Calculated properties

hexagonal Laves phase YOs₂ was studied in r2SCAN+rVV10, where its total magnetic moment per atom equals 0.00 Bohr magnetons per atom. green phase BaTm₂CuO₅ was studied in PBEsol (remark: 4f levels left out), where its calculated band gap equals 0.75 eV. Within LAK, NaBaP₃O₉ [P2₁2₁2₁] is found to have a unit-cell edge length a of 5.731 Å, a length of lattice vector b of 11.097 Å and a c-axis length of 12.293 Å. Experiment gives it a = 5.785, b = 11.055, c = 12.278 Å (diffraction, on the paper's own axes). Cs2AgBiBr6 [Fm-3m] was studied in revTPSS, where its incompressibility equals 22 GPa. Experimentally, it has a bulk modulus of 27.3 GPa. 2H-WSe₂ was studied in r2SCAN, where its cohesive energy (E_c) equals 4.96 eV atom⁻¹. In experiments on it, the cohesive energy is 5.13 eV per atom (heats of formation). chalcopyrite LiInTe₂ was studied in LDA, where its volume per atom equals 31.1 Å³/atom. Within r2SCANh, zircon-type ScPO₄ [I4₁/amd] (remark: without LO-TO splitting) is found to have a highest phonon wavenumber at q = 0 (without LO–TO splitting) of 1099 cm-1. Na7Co2O6 [C2/c] was studied in revPBE, where its volume per atom equals 15.4 Å³/atom. In the lab, it shows a volume of 14.47 Å³/atom (diffraction). LaPd₂As₂ [I4/mmm] was studied in revPBE, where its longitudinal sound speed equals 4.16 km/s, its transverse sound velocity equals 2.04 km/s and its Debye temperature equals 249 K. When it is measured, the Debye temperature is 261 K (ThCr2Si2 type, collapsed tetragonal, calorimetric). Within PBEsol, ThOS [P4/nmm] is found to have a formation energy per atom of -3.11 eV atom⁻¹. rock-salt AgF was studied in r2SCAN-L, where its unit-cell edge length a equals 4.948 Å. Experiment gives AgF (Fm-3m) a = 4.93 Å (NaCl type). chalcopyrite CuGaS₂ was studied in r2SCAN+D4, where its volume per atom equals 18.4 Å³/atom. In the lab, it shows a volume of 18.72 Å³/atom (diffraction). Within r2SCAN+rVV10, BiSbTeSe₂ [R3m] is found to have a volume per atom of 30.0 Å³/atom. Within PBEsol, Zn₂MoO₄(TeO₃) [P2₁] is found to have a calculated smallest direct gap of 3.34 eV. Within revPBE+D3, Heusler Ni₂TaAl is found to have a volume per atom of 12.8 Å³/atom. α-KHF₂ [I4/mcm] was studied in PBEsol, harmonic, on the crystal relaxed again in that, where its highest zone-center phonon frequency with LO-TO splitting equals 1861 cm-1. KEuSiS₄ [P2₁] was studied in vdW-DF3-opt2, where its volume per atom equals 24.6 Å³/atom. As measured, KEuSiS4 (P21) has a volume of 24.64 Å³/atom (170 K, diffraction). Th₃Si₂ [P4/mbm] was studied in MS2, where its volume per atom equals 24.8 Å³/atom. Measurements on it find a volume of 25.50 Å³/atom (diffraction). Tl₂TeBr₆ [P4/mnc] (at the r2SCAN+rVV10 geometry) was studied in G₀W₀@r2SCAN, where its calculated band gap equals 3.24 eV. In experiments on it, the optical gap is 2.06 eV (optical). Within BEEF-vdW, marcasite-type OsP2 [Pnnm] is found to have a formation energy per atom of -0.48 eV atom⁻¹. Experiment gives it a formation enthalpy of -33 kcal/mol (298 K). AuTeI [P2₁/c] was studied in vdW-DF-cx, where its unit-cell edge length a equals 7.062 Å, its length of lattice vector b equals 7.553 Å, its c-axis length equals 7.380 Å and its interaxial angle β equals 105.21 °. Experimentally, it has a = 7.313, b = 7.624, c = 7.255 Å (crystal structure determination, on the paper's own axes). Within optB86b-vdW, MgO [Fm3̄m] is found to have a zone-center transverse-optic mode frequency ω_TO of 386 cm-1. In the lab, MgO (Fm-3m) shows a zone-centre TO phonon of 398 cm⁻¹ (rock-salt). CaMg2Bi2 [P-3m1] (on the r2SCAN+rVV10 structure) was studied in G₀W₀@r2SCAN, plus r2SCAN's shift by spin-orbit coupling, where its calculated smallest direct gap equals 0.94 eV. Within HSEsol, B1 NaF is found to have an ε_s of 5.0. Experiment gives it a static permittivity of 5.08 (298 K, at 5 kHz). monoclinic TaNi₃ was studied in BLYP, where its μ_spin(Ni) equals 0.00 μB. Within HSEsol, Ni₂P [P6̄2m] is found to have a μ_spin(Ni) of 0.00 μB. Within DD-RSH-CAM with spin-orbit coupling, Cs₃Cu₂I₅ [Pnma] (at the r2SCAN+rVV10 geometry) is found to have a calculated band gap of 5.28 eV. Measurements on it find a band gap of 3.8 eV (single crystal). γ-Ni₂SiO₄ was studied in PBE+D3 (remark: D3 may have made this false), where its shear modulus of a randomly oriented polycrystal equals 89.5 GPa, its effective isotropic Young modulus Y equals 236 GPa, its isotropic transverse contraction ratio equals 0.321, its C11 equals 348 GPa, its C12 equals 155 GPa and its C13 equals 155 GPa. Measurements on it find a shear modulus of 106 GPa (spinel, single crystal, 298 K), a C11 of 366 GPa (spinel, single crystal, 298 K) and a C12 of 155 GPa (spinel, single crystal, 298 K). Measurements on Ni2SiO4 (olivine, Pnma) find a Poisson's ratio of 0.29 (single crystal, 298 K, Hill average of single-crystal constants, Brillouin scattering). Within B3LYP, RhGa₃ [P4₂/mnm] is found to have a unit-cell edge length a of 6.568 Å and a c-axis length of 6.776 Å. Measurements on RhGa3 (P42/mnm) find a = 6.481, c = 6.527 Å (powder XRD). Within revPBE+D3, A15 V₃Ge is found to have a shear modulus of a randomly oriented polycrystal of 59.2 GPa, an effective isotropic Young modulus Y of 162 GPa, an isotropic transverse contraction ratio of 0.371, a C11 of 282 GPa, a C12 of 175 GPa and a C13 of 175 GPa. Experimentally, V3Ge (Pm-3n) has a C11 of 297 GPa and a C12 of 113.3 GPa (A15, single crystal, 77 K). Within HSEsol, galena (PbS) is found to have a zone-center transverse-optic mode frequency ω_TO of 58.7 cm-1. Measurements on it find a zone-centre TO phonon of 67 cm⁻¹ (NaCl type, 77 K). MnWO₄ [P2/c] was studied in vdW-DF-cx, where its formation energy per atom equals -2.05 eV atom⁻¹. In the lab, it shows a formation enthalpy of -1305 kJ/mol (monoclinic, 298 K).